Computed values

We ran r2SCAN on HoTi₂Al [No. 194] (remark: 4f moments left out; the magnetic order is undecided) and found that its net moment is 0.19 μB/atom.
We ran r2SCAN on Li2Sc3P3S [R3m] and found that its density is 2.88 g/cm³, its energy above competing phases is 36 meV/atom and its states at Fermi level is 0.10 per eV per atom.
When Ta7P [Cmcm] (no spin) is calculated with r2SCAN+rVV10, the energy of formation is -0.34 eV/atom.
When NiGaF5 [C2] is calculated with r2SCAN+U, the largest atomic moment is 1.75 μB, the magnetisation is 0.00 T and the lead of parallel spins over the best other order is -15 meV per magnetic atom.
When Ba₂Sr₄PbBiON [No. 47] is calculated with r2SCAN+rVV10, the density is 6.01 g/cm³, the energy above competing phases is 39 meV/atom, the cohesive energy is 3.91 eV/atom and the states at Fermi level is 0.00 per eV per atom.
When the (321) surface of W5Si3 [I4/mcm] is calculated with r2SCAN, the surface energy is 2.58 J/m2.
Experiment gives FeV2O4 (Fd-3m) a volume of 10.79 Å³/atom (diffraction). When tetragonal FeV₂O₄ is calculated with r2SCANh, the volume is 10.7 Å³/atom.
We ran r2SCAN on CrFeNi2 [P4/mmm] and found that its volume is 11.4 Å³/atom.
When Bi₂InTe₃ [No. 164] is calculated with r2SCAN+rVV10, the net moment is 0.00 μB/atom.
When CrZnP₂ [No. 194] is calculated with r2SCAN, the bulk modulus is 95 GPa.
We ran r2SCAN on Sc₂MoN [No. 129] and found that its volume is 15.3 Å³/atom.
We ran the RPA on the bulk modulus (on r2SCAN's orbitals) on Th₄AuAs₃ [No. 139] and found that its bulk modulus by the RPA is 110 GPa.
Experimentally, MnSe (F-43m) has a band gap of 3.4 eV (film). When NiAs-type MnSe [P63/mmc] is calculated with HSE06, the calculated least direct gap is 2.65 eV.
When Ac₄Ni₃Pt₂Hf₅Ge₄As₂F₁₀ [No. 160] is calculated with r2SCAN, from the elastic constants, the longitudinal sound speed of a polycrystal is 4.52 km/s, the shear sound speed of a polycrystal is 2.40 km/s and the Debye temperature from the elastic constants is 308 K.
When Mn₂Co₃Ga₃ [No. 69] is calculated with r2SCAN, the volume is 12.8 Å³/atom.
When MnMoTeO₆ [No. 18] is calculated with r2SCAN, the volume is 13.6 Å³/atom.